Simulation summary

| crystal | space group | system | theory | result | experiment |
|---|---|---|---|---|---|
| W2Fe21B6 | Fm-3m | - | r2SCAN meta-GGA | formation energy -0.1 eV/atom | - |
| Zn<sub>4</sub>Ir<sub>2</sub>La | P4<sub>2</sub>/mnm, #136 | - | r2SCAN, intrinsic part, bands filled at 300 K | spin Hall conductivity in r2SCAN 595 ħ/e S/cm | - |
| Ti<sub>5</sub>Si<sub>2</sub>N<sub>3</sub>(01-12) | R-3m, #166 | - | r2SCAN meta-GGA | work function 3.5 eV | - |
| BaIn5 | P6/mmm | - | anisotropic Eliashberg theory in r2SCAN | superconducting temperature by anisotropic Eliashberg theory in r2SCAN 4.9 K | - |
| Cd3(PO4)2 | P21/c | - | r2SCAN+rVV10 | volume 13 Å³/atom | Cd3(PO4)2 (Cmce): volume = 12.59 Å³/atom (diffraction) |
| potassium tetrahydridozincate | Pnma, #62 | - | r2SCAN meta-GGA | formation energy -0.3 eV/atom | - |
| D022 hafnium trialuminide | I4/mmm, #139 | wavelength: 633, thickness: 10 | r2SCAN, from the optical spectrum | plasma energy of the free electrons 5.01 eV | - |
| Mn<sub>2</sub>PrSi<sub>2</sub> | I4/mmm, #139 | - | r2SCAN meta-GGA | shear modulus 69 GPa; Young's modulus 164 GPa | - |
| D019 Ir<sub>3</sub>W | P6<sub>3</sub>/mmc, #194 | - | r2SCAN meta-GGA | ratio of the second-greatest to the greatest of the three principal plasma energies 0.87; share of sunlight that a flat surface absorbs 40 %; transmittance of daylight through a film 200 nm thick 0.00 %; plasmonic quality −ε1/ε2 at 555 nm 0.00; reflectance at 555 nm 57 %; contrast of the reflectance between polarisations at 555 nm 11 points | - |
| Au<sub>2</sub>Sr<sub>2</sub>Ba | P2<sub>1</sub>/m, #11 | - | Eliashberg theory (on r2SCAN's linear response, with PBEsol's spin-orbit correction) | Sommerfeld coefficient γ in r2SCAN, with any correction for spin-orbit coupling 9.30 mJ/(mol K²); superconducting temperature by anisotropic Eliashberg theory in r2SCAN, with any correction for spin-orbit coupling 0.0 K; electron-phonon coupling λ 0.28; superconducting temperature by isotropic Eliashberg theory 0.0 K; product of λ and the phonons' mean square energy in r2SCAN, with any correction for spin-orbit coupling 19 meV²; logarithmic mean energy of the phonons that couple in r2SCAN, with any correction for spin-orbit coupling 6.8 meV | - |
| dimagnesium tricarbide | C2/m, #12 | - | r2SCAN with the gap of HSE06, with independent particles | highest principal refractive index at 1550 nm 3.32 | - |
| Zn<sub>7</sub>Ba<sub>2</sub>F<sub>18</sub> | P-1, #2 | - | Boltzmann equation in r2SCAN | share of the lattice thermal conductivity that is tunnelling between modes at 300 K by the Boltzmann equation in r2SCAN 31.00 %; ratio of the best direction's lattice thermal conductivity to the worst's at 300 K by the Boltzmann equation in r2SCAN 1.17; lattice thermal conductivity in its worst direction at 300 K by the Boltzmann equation in r2SCAN 1.66 W/(m K); mean width of the phonons, as a share of their frequency, at 300 K by the Boltzmann equation in r2SCAN 4.70 %; mean lattice thermal conductivity in r2SCAN at 300 K 1.83 W/(m K) | - |